First-principles data

## MgZn5O6 [P63cm]
hybrid DFT (HSE06) results
energy of formation: -1.73 eV per atom

## Cu(NO3)2 [Cmc2_1]
r2SCAN+U+rVV10 results
energy of formation: -0.45 eV per atom
measured: Cu(NO3)2 (phase not stated): formation enthalpy -302 kJ/mol (298.15 K)

## Y7Al16NbN24 [Pm]
r2SCANh results
energy of formation: -1.60 eV per atom

## HgIn2SnP4 [I-42m]
r2SCAN+rVV10 results
energy of formation: -0.18 eV per atom

## MnGe [P6_3/mmc]
DFT (r2SCAN) results
energy of formation: -0.12 eV per atom

## SiO2 [C2/m]
r2SCAN+rVV10 results
energy of formation: -3.01 eV per atom
measured: SiO2 (phase not stated): formation enthalpy -3.146 eV/atom (298 K)

## chalcopyrite CdGeP2 [I-42d]
DFT (r2SCAN) results
energy of formation: -0.17 eV per atom
measured: formation enthalpy -97.2 kJ/mol

## Ba2CBi [I-42d]
r2SCAN+rVV10 results
energy of formation: -0.76 eV per atom

## LiCa2InSi2 [Pnma]
DFT (r2SCAN) results
energy of formation: -0.53 eV per atom

## MgHfGe3O9 [R-3]
r2SCANh results
energy of formation: -2.43 eV per atom

## CsSc3Te4 [R-3m]
DFT (r2SCAN) results
energy of formation: -1.41 eV per atom

## RbNbSeS [P63mc]
r2SCAN+rVV10 results
energy of formation: -1.26 eV per atom

## TaPd3 [P6_3/mmc]
DFT (LDA) results
energy of formation: -0.51 eV per atom
measured: TaPd3 (I4/mmm): formation enthalpy -144.4 kJ/mol, or -0.3742 eV/atom (direct synthesis calorimetry at 1473 K)

## PbZn6Pd7F42 [P1]
r2SCAN0 results
energy of formation: -1.96 eV per atom

## Cu2Au5 [C2/c]
DFT (r2SCAN) results
energy of formation: -0.01 eV per atom

## SmOsGe [I4/mmm]
DFT (r2SCAN) results
energy of formation: -0.64 eV per atom

## CaCu2O2 [I4_1/amd]
DFT (r2SCAN) results
energy of formation: -1.55 eV per atom

## Ti7TcO16 [P2_1/m]
DFT (r2SCAN) results
energy of formation: -3.10 eV per atom

## VMnCo2 [Fm-3m]
DFT (r2SCAN) results
energy of formation: -0.21 eV per atom

## chalcopyrite Ga0.5Al0.5N
DFT (r2SCAN) results
energy of formation: -1.13 eV per atom

## Li5Hf3N6 [P31m]
DFT (r2SCAN) results
energy of formation: -1.28 eV per atom

## Sr9Cu6Hf7O20S6 [P2/m]
r2SCAN+U results
energy of formation: -2.86 eV per atom

## KVO3 [P4mm]
r2SCAN+rVV10 results
energy of formation: -2.50 eV per atom
measured: KVO3 (orthorhombic, Pbcm): formation enthalpy -1170 kJ/mol

## ScInP2 [P3m1]
r2SCAN+rVV10 results
energy of formation: -0.79 eV per atom

## SrSi4O9 [C2]
hybrid DFT (HSE06) results
energy of formation: -2.96 eV per atom

## BaHgS2 [Pmc2_1]
r2SCAN+rVV10 results
energy of formation: -1.40 eV per atom

## Cs3ErAs2 [Ibam]
DFT (r2SCAN) results
energy of formation: -0.88 eV per atom

## Mn3In2Cl8 [R-3m]
r2SCAN+rVV10 results
energy of formation: -1.43 eV per atom

## Rb2MgZn2Si2H10 [C2/c]
DFT (r2SCAN) results
energy of formation: -0.16 eV per atom

## Ba3Si [Cmcm]
r2SCAN+rVV10 results
energy of formation: -0.30 eV per atom

## ZrAl26B54 [P6/mmm]
DFT (r2SCAN) results
energy of formation: -0.07 eV per atom

## skippenite (Bi2TeSe2)
r2SCAN+rVV10 results
energy of formation: -0.35 eV per atom
measured: formation enthalpy -128 kJ/mol